* Sr3SnSe4 (No. 217): HSE theoretical E_gap 2.65 eV
* Hf2W2AlC3 (P63/mmc), neutral Al vacancy: r²SCAN change in total cell magnetization due to one vacancy 0.00 μ_B
* Hg2In4Sn2SeS11 (No. 12): r2SCAN+rVV10 E_f -0.58 eV atom⁻¹
* B4As3S4 (P-3): r2SCAN+rVV10 V/N 17.4 Å³ per atom
* Hf6Nb43Ge23 (No. 6), neutral vacant niobium site (VNb), Nb-rich conditions: r²SCAN E_form 0.07 eV
* alpha-AlF3 (R-3c): r²SCAN V/N 10.8 Å³ per atom [observed: volume = 10.92 Å³/atom (diffraction)]
* Ga3AlTa2Sb2O16 (No. 1): r²SCAN density ρ 7.09 g/cm3, formation energy ΔEcp relative to the most competing phases 20 meV/atom, E_coh 5.59 eV atom⁻¹
* ordered W0.75Mo0.25 (No. 225), (211) surface plane: r²SCAN E_surf 3.57 J/m^2
* NbZnGaAl (I-4m2), (112) surface: r²SCAN work function Φ 4.10 eV
* TcPt4 (No. 166), spin-restricted: r²SCAN density ρ 19.42 g/cm3, E_coh 5.89 eV atom⁻¹, Fermi-level density of states 1.027 per eV per atom
* Pd9Ge2Si2Te4 (No. 8), (001) surface plane, slab: large: the study of adsorption in BEEF-vdW (on RPBE's structures) Bayesian error estimate σ for the adsorption energy of hydrogen (BEEF-vdW) 0.09 eV, Bayesian error estimate σ for the adsorption energy of sulfur (BEEF-vdW) 0.12 eV, σ_BEEF-vdW(ΔE_ads(H) − ΔE_ads(S)) 0.12 eV
* SrMn2N4 (No. 97): r²SCAN maximum atomic magnetic moment μ_max 0.98 μ_B, saturation magnetisation μ_0M_s 0.00 T, energy of the lowest non-ferromagnetic order relative to the ferromagnetic state -92 meV per magnetic atom
* W15Tc (No. 221): r²SCAN net magnetic moment μ 0.00 μB/atom
* Cu2HfCl6 (No. 148): HSE06+D3 theoretical E_gap 3.56 eV
* TlYS2 (No. 166), (0001) surface plane: r2SCAN+rVV10 semilocal IP 4.06 eV, semilocal electron affinity χ = E_vac − EC 2.38 eV
* Cu2SiSe2S (No. 36): HSE theoretical minimum vertical gap between the valence and conduction bands 2.14 eV, theoretical electronic band gap Eg with SOC included 1.89 eV
* Cu3Sn (No. 221): r²SCAN weighted surface energy of the Wulff shape 0.82 J/m^2, flatness of the equilibrium crystal habit 1, elongation of the Wulff shape 1, formation energy ΔEf for a 5 nm crystallite 0.170 eV atom⁻¹
* Ba2Sr3O(O2)4 (I4/mmm), (112) surface: r²SCAN E_surf 0.54 J/m^2
* Zn26SnTe27 (Cm): r2SCAN+rVV10 V/N 28.5 Å³ per atom
* Fe3TiN4 (No. 166), (01-18) surface plane: r²SCAN E_surf 0.55 J/m^2
* RbAc6P5Te2 (No. 166), (0001) surface plane: r²SCAN E_surf 0.41 J/m^2
* AgCdBr3 (No. 148), (0001) surface plane: r²SCAN E_vac − E_VBM 6.97 eV
* RhCuAl2 (Fm-3m): r2SCAN+rVV10 compression modulus 177 GPa
* Ti2CN (No. 141), (100) surface plane: r²SCAN E_surf 1.61 J/m^2
* Pt3AgSn4 (P63/mmc), interstitial H: BEEF-vdW M_tot(host cell + one H atom) − M_tot(host cell) 0.00 μ_B
* Te2Se (No. 186): rev-vdW-DF2 E_f 0.02 eV atom⁻¹
* RbBiF4 (No. 166): r2SCAN+U V/N 18.3 Å³ per atom
* LaSb3S6 (No. 11): r2SCAN+rVV10 E_f -0.87 eV atom⁻¹
* HfZrPd2Au4 (P2/c), (11-1) surface: r²SCAN work function Φ 4.82 eV
* ZnIn2TiN4 (No. 31): HSE theoretical E_gap 2.74 eV
* CsLu2Zr2N5 (No. 166): r²SCAN shear modulus of elasticity 87 GPa, E-modulus 219 GPa
* Au6PbSn (No. 129): r2SCAN+rVV10 net magnetic moment μ 0.00 μB/atom